DFT results

TPSS predicts that CrPd2Ni3P3 in Amm2 has a calculated band gap of 0.0 eV.
PET-OMat-S (machine-learned potential) gives Ge5Si in P3m1 a volume of 23 Å³/atom.
DFT-HSE06 predicts that CsRb2SbF6 in R3 has a lowest optical phonon at the zone centre (negative if imaginary) of 60.36 cm⁻¹.
SCAN+rVV10 predicts that GaAl2Sb3 in P3m1 (at 4 GPa) has a volume of 27 Å³/atom.
DFT-PBEsol gives RbKHgO2 in I4mm a formation energy of -1.1 eV/atom.
DFT (LDA) gives InZr2Ti in P4/mmm a density of states within about 0.2 eV of the Fermi level of 0.895 states/eV per atom and a mean Fermi velocity of 3.042 10⁵ m/s.
DFT-HSE06 gives CaNiCu4 in P-6m2 a density of states within about 0.2 eV of the Fermi level of 0.244 states/eV per atom.
DFT-r2SCAN gives PdCuAl2 in Fm-3m a density of states within about 0.2 eV of the Fermi level of 0.195 states/eV per atom, a mean Fermi velocity of 12.46 10⁵ m/s, a shear modulus (Hill average) of 53.42 GPa, a Young's modulus (Hill average) of 143.8 GPa, an elastic constant C11 of 182.0 GPa and an elastic constant C12 of 142.5 GPa.
DFT-r2SCAN gives CdHg2ZnS4 in I-42m a lowest optical phonon at the zone centre (negative if imaginary) of 31.28 cm⁻¹.
WC predicts that SrPtAl2 in R3m has a density of states within about 0.2 eV of the Fermi level of 0.521 states/eV per atom and a mean Fermi velocity of 5.157 10⁵ m/s.
DFT-PBEsol predicts that Li2O in Fm-3m has a volume of 8 Å³/atom. In experiments on it, the volume is 8.23 Å³/atom (diffraction).
DFT-HSE06 gives Mg2ZnN2 in I4/mmm (-2.4% biaxial strain in the (100) plane) a calculated smallest direct gap of 1.204 eV.
DFT (LDA) gives NbWSSe3 in P3m1 (remark: doubtful: it includes the strain energy of another functional's geometry) a formation energy of -0.8 eV/atom.
PET-OMat-S (machine-learned potential) predicts that Au4Ge4BiSb3 in P3m1 (remark: doubtful: it relaxed to a cell whose proportions differ from the given one's by over 8%) has a bulk modulus of 42 GPa.
DFT-PBEsol predicts that Lu4PAsBi2 in P2/m has a density of states within about 0.2 eV of the Fermi level of 0.233 states/eV per atom, a shear modulus (Hill average) of 43.83 GPa, a Young's modulus (Hill average) of 110.1 GPa, a Poisson's ratio (Hill average) of 0.256, a longitudinal speed of sound in a polycrystal of 3.603 km/s and a transverse speed of sound in a polycrystal of 2.062 km/s.
LAK gives Ru3GeSi2 in P4/mmm a calculated band gap of 0.0 eV.
DFT-HSE06 predicts that CsCaLaI6 in P312 (remark: doubtful: it includes the strain energy of another functional's geometry) has a formation energy of -1.8 eV/atom.
PET-MAD-S 1.6 (machine-learned potential) predicts that RbK2Nb3O9 in P3m1 has a shear modulus (Hill average) of 34.59 GPa, a Young's modulus (Hill average) of 93.24 GPa, a highest zone-centre vibration of the computed cell of 817.9 cm⁻¹, an energy of mixing from KNbO3 and RbNbO3 in the R3m structure of 2.013 meV/atom, a Poisson's ratio (Hill average) of 0.348 and a longitudinal speed of sound in a polycrystal of 5.512 km/s.
PBEsol0 predicts that AgBO2 in C2/c has a calculated smallest direct gap of 3.937 eV.
DFT (LDA) predicts that IrSb in P63/mmc has a lowest optical phonon at the zone centre (negative if imaginary) of 54.99 cm⁻¹.
DFT-r2SCAN predicts that Y2RhGe in Amm2 (remark: without LO-TO splitting) has a highest zone-center phonon frequency of 206 cm-1.
DFT-r2SCAN gives Ti2InC MAX phase (+3.6% biaxial strain in the (10-10) plane) a lattice constant c of 14.65 Å, a density of 5.812 g/cm³, a mean distance to the nearest neighbour of 2.360 Å, a shortest distance from In to its first shell of neighbours of 3.118 Å, a longest distance from In to its first shell of neighbours of 3.244 Å and a strain normal to the (10-10) plane of -1.321 %. Experimentally, unstrained Ti2InC (MAX phase, P63/mmc) has a = 3.13, c = 14.06 Å. Experimentally, unstrained Ti2InC (P63/mmc) has a density of 6.2 g/cm³ (theoretical density from lattice parameters).
BEEF-vdW gives LuTaO4 in P2/c a calculated band gap of 4.4 eV.
OFR2 gives HfTiNb8 in Cmmm (+3% biaxial strain in the (010) plane) (remark: doubtful) an energy relative to the unstrained cell of 7.979 meV/atom.